With HSE06, we obtain for Al₂PN (space group P4̄m2) a calculated energy band gap of 0.00 eV.
With LDA, we obtain for rock-salt MgS a calculated energy band gap of 2.67 eV.
Calculations on Cu (at 16 GPa) with r2SCAN yield a calculated energy band gap of 0.00 eV. In experiments on Cu (Fm-3m) at ambient pressure, the band gap is 0 eV (a metal, no gap).
With PW91, we obtain for CdTe (at 1.5 GPa) a calculated energy band gap of 0.80 eV. Experiment gives CdTe (sphalerite, F-43m) at ambient pressure a band gap of 1.5 eV (at Γ).
Calculations on K₂BrF (space group P4/mmm) with HSE06@PBE yield a calculated energy band gap of 6.15 eV.
Calculations on ScInN₂ (space group P3m1) (-1% biaxial strain in the (0001) plane) with LDA yield a calculated energy band gap of 1.67 eV.
With HSE06@PBE, we obtain for LaYO₃ (space group P3m1) a calculated energy band gap of 5.86 eV.
Calculations on famatinite-type InGa3P4 (space group I-42m) with PBE yield a calculated energy band gap of 1.46 eV.